Simulation summary

| Crystal | Space group | System | Functional | Remark | Result | experiment |
|---|---|---|---|---|---|---|
| GeO7Sc2Si | No. 8 | - | DFT (PBE) | doubtful | hole effective mass (harmonic mean over directions) 3.040 m_0 | - |
| MgY2Te4 | P-6m2 | +2% biaxial strain in the (0001) plane | GW (G0W0@PBEsol) | - | calculated electronic band gap 2.11 eV | - |
| AlGaN2O8 | No. 5 | +1.6% biaxial strain in the (001) plane | mBJ | - | calculated electronic band gap 6.83 eV | - |
| AgCuPdSn | No. 216 | - | PET-OMat-S (machine-learned potential) | - | elastic stiffness coefficient c11 106.4 GPa; elastic stiffness coefficient c12 107.7 GPa; elastic stiffness coefficient c44 46.28 GPa | - |
| lithium gallium disulfide | No. 160 | - | DFT (PBEsol) | - | me* 0.19 m_0 | - |
| NbPtRu5Ta | No. 25 | - | PET-OMat-S (machine-learned potential) | - | formation energy -0.28 eV per atom | - |
| HfO6PbTi2 | No. 155 | - | DFT (PBE) | - | atomic volume 12.1 Å³ per atom | - |
| indium monoantimonide-I | - | +2% uniaxial strain along [110] | MACE-MPA-0 (machine-learned potential) | - | atomic volume 36.4 Å³ per atom | unstrained InSb (F-43m): volume = 34.12 Å³/atom (diffraction) |
| Nb2SeTe3 | - | 2D sheet, on the lattice of Hf2Te3Se | DFT (PBE) | doubtful | work function φ 4.86 eV | - |
| CoCu2Ag3In6 | P2/m | - | DFT (PBE) | - | formation energy 0.04 eV per atom | - |
| WSSe | P-6m2 | - | PBE+D3(BJ) | - | elastic stiffness coefficient c33 66.96 GPa; elastic stiffness coefficient c44 22.62 GPa; Hill-averaged Poisson ratio 0.193 | - |
| GeO6Si2 | No. 5 | +3% biaxial strain in the (001) plane | DFT (r2SCAN) | - | calculated minimum direct band gap 5.503 eV | - |
| GeMgO4Zn2 | No. 8 | - | DFT (PBE) | - | average distance from the Ge site to its 4 nearest neighbors 2.218 Å | - |
| NbO6Pb2Sc | No. 38 | - | DFT (PBE) | - | atomic volume 14.4 Å³ per atom | - |
| InGa3Al2N6 | P3m1 | -2.4% biaxial strain in the (0001) plane | HSE06@PBE | - | calculated minimum direct band gap 1.852 eV | - |
| S3SeSn2 | No. 156 | +1% biaxial strain in the (0001) plane | PBE+D3(BJ) | - | lattice constant a 3.746 Å; unit-cell parameter c 23.31 Å; calculated density 4.838 g/cc; ⟨dNN⟩ 2.629 Å; minimum first-shell coordination distance d_min of S 2.603 Å; distance from sulfur to the furthest atom in its first coordination sphere 2.608 Å | - |